{"compound": "CuPd", "space_group": "P3m1", "system": "constrained to the RhPd lattice", "method": "r2SCAN meta-GGA", "average DOS within approximately ±0.2 eV of the Fermi level [states/eV per atom]": 0.562, "⟨v_F⟩ [10⁵ m/s]": 5.707, "directionally averaged bare plasma frequency [eV]": 6.308, "intraband plasma energy for polarisation parallel to the basal plane [eV]": 6.739, "Drude plasma energy ħω_p along the c axis [eV]": 5.344, "ρ × λ (directional average) [10⁻¹⁶ Ω m²]": 8.290}
{"compound": "Ba₂SrPbSe₄", "space_group": "P2/m", "system": "biaxially strained by +2.25% in the (001) plane, cell otherwise fixed", "method": "r2SCAN meta-GGA", "E_strain [meV atom⁻¹]": 9.726, "mean in-plane stress σ_∥ (positive = tensile) [GPa]": 1.982}
{"compound": "FeIr₄", "space_group": "R3̄m", "method": "GGA-PBEsol", "net magnetic moment μ [μ_B/atom]": 0.48}
{"compound": "SrInAlGe₂", "space_group": "P3m1", "method": "MACE-MPA-0 (machine-learned potential)", "shear modulus (VRH average) [GPa]": 20.33, "VRH Young's modulus [GPa]": 52.83, "elastic tensor component C11 [GPa]": 73.68, "elastic tensor component C12 [GPa]": 29.11, "elastic tensor component C13 [GPa]": 28.72, "elastic tensor component C33 [GPa]": 74.47}
{"compound": "Nb₂AlN", "space_group": "P6₃/mmc", "method": "PET-OMat-S (machine-learned potential)", "K_0 [GPa]": 183}
{"compound": "LuAu₄", "space_group": "I4/mmm", "method": "PET-OMAD-S (machine-learned potential)", "V/N [Å³ per atom]": 19.4}
{"compound": "Ba₂CuN₂", "space_group": "I4/mmm", "method": "rev-vdW-DF2", "average DOS within approximately ±0.2 eV of the Fermi level [states/eV per atom]": 0.718}
{"compound": "BaCa3Se4", "space_group": "P4/mmm", "system": "at 6 GPa", "method": "GGA-PBEsol", "remark": "without LO-TO splitting", "top zone-centre optical mode [cm⁻¹]": 265}
{"compound": "ordered SnS₀.₄Se₀.₆", "space_group": "Immm", "method": "GGA-PBEsol", "V/N [Å³ per atom]": 25.2}
{"compound": "IrPdSi₂", "space_group": "Pmc2₁", "method": "GGA-PBEsol", "computed band gap E_g [eV]": 0.00}
{"compound": "Ti₂HfMoC₄", "space_group": "P2/m", "method": "r2SCAN meta-GGA", "average DOS within approximately ±0.2 eV of the Fermi level [states/eV per atom]": 0.358}
{"compound": "MnAg₂AuS₄", "space_group": "I4̄2m", "system": "biaxially strained by +1% in the (001) plane, cell otherwise fixed", "method": "DFT-LDA", "computed band gap E_g [eV]": 0.00}
{"compound": "CdHg₃STe₃", "space_group": "R3m", "method": "DFT-LDA", "V/N [Å³ per atom]": 31.4}
{"compound": "GdKO₂", "space_group": "R3̄m", "method": "GGA-PBEsol", "V/N [Å³ per atom]": 19.2}
{"compound": "LaRuZnB₂", "space_group": "I4̄m2", "method": "HSE12s", "remark": "without LO-TO splitting", "top zone-centre optical mode [cm⁻¹]": 527}
{"compound": "Pd₂AuCu", "space_group": "P4/mmm", "method": "r2SCAN-L", "V/N [Å³ per atom]": 15.2}
{"compound": "CuAg₃", "space_group": "Pm3̄m", "method": "WC", "K_0 [GPa]": 130}
{"compound": "Li₂ZnGeS₂Se₂", "space_group": "C2", "method": "r2SCAN meta-GGA", "lowest zone-centre optic mode frequency (negative when imaginary) [cm⁻¹]": 85.59, "mean high-frequency relative permittivity": 5.139, "directionally averaged long-wavelength refractive index": 2.267}
{"compound": "rock salt BaO", "space_group": "Fm3̄m", "system": "biaxially strained by -0.5% in the (001) plane", "method": "rigid-ion Morse (force field)", "remark": "without LO-TO splitting", "top zone-centre optical mode [cm⁻¹]": 282, "expt.": "unstrained BaO (Fm-3m): highest zone-centre phonon = 146 cm⁻¹ (infrared TO mode)"}
{"compound": "TaWVC₃", "space_group": "R3", "method": "PBEsol+DMFT", "highest long-lived on-site d-electron moment in the paramagnetic (PM) phase [Bohr magnetons]": 0.255, "largest instantaneous d-shell magnetic moment [Bohr magnetons]": 1.757, "mass enhancement m*/m": 1.109}
{"compound": "WTi₄", "space_group": "C2/m", "system": "constrained to the WMo₄ lattice", "method": "vdW-DF2", "average DOS within approximately ±0.2 eV of the Fermi level [states/eV per atom]": 1.483}
{"compound": "In2GeSTe2", "space_group": "P3m1", "method": "SevenNet-0 (machine-learned potential)", "K_0 [GPa]": 29}
{"compound": "Mg₄Zn₂S₄TeSe", "space_group": "Cm", "system": "[001]–[010] shear strain: +1.5%", "method": "M06-HF", "computed minimum direct band gap [eV]": 7.861}
{"compound": "Ag₂MgSiO₄", "space_group": "C2/m", "method": "HSE06 hybrid DFT", "computed minimum direct band gap [eV]": 2.828}
{"compound": "ZrCo2P2", "space_group": "P-3m1", "system": "+3% uniaxial strain along [11-20]", "method": "LAK", "computed band gap E_g [eV]": 0.00}
{"compound": "GdVO₄", "space_group": "P4/nbm", "system": "uniaxial strain ∥ [110]: -3%", "method": "HISS", "largest on-site spin moment [Bohr magnetons]": 6.949, "E_strain [meV atom⁻¹]": 5.482, "uniaxial stress (tension positive) [GPa]": -4.934}
{"compound": "Ag4SnSb", "space_group": "P4/mmm", "method": "rMS-RPBEl", "formation energy per atom [eV atom⁻¹]": 0.02}
{"compound": "Ba₂GaO₃Cl", "space_group": "P4/nmm", "method": "r2SCAN+D3(BJ)", "formation energy per atom [eV atom⁻¹]": -2.72}
{"compound": "Nb4Au", "space_group": "C2/m", "method": "MACE-MPA-0 (machine-learned potential)", "formation energy per atom [eV atom⁻¹]": -0.04}
{"compound": "Ca2PtAuP2", "space_group": "P-6m2", "system": "+4.5% biaxial strain in the (001) plane, other dimensions held", "method": "r2SCAN meta-GGA", "mean NN distance [angstrom]": 2.659, "shortest center-to-vertex distance in the Pt coordination polyhedron [angstrom]": 2.415, "maximum first-shell bond length around platinum [angstrom]": 2.451}
{"compound": "TiSiC2", "space_group": "P3m1", "method": "GGA-PBEsol", "direction-averaged hole mass m_h (harmonic mean) [mₑ]": 0.335, "shear modulus (VRH average) [GPa]": 77.91, "VRH Young's modulus [GPa]": 204.2, "elastic tensor component C11 [GPa]": 345.9, "elastic tensor component C12 [GPa]": 131.1}
{"compound": "Ta₃Ru₄Cu", "space_group": "Pmmm", "system": "+4.5% uniaxial deformation along [001], cell otherwise fixed", "method": "HSE06 hybrid DFT", "lowest zone-centre optic mode frequency (negative when imaginary) [cm⁻¹]": 83.45}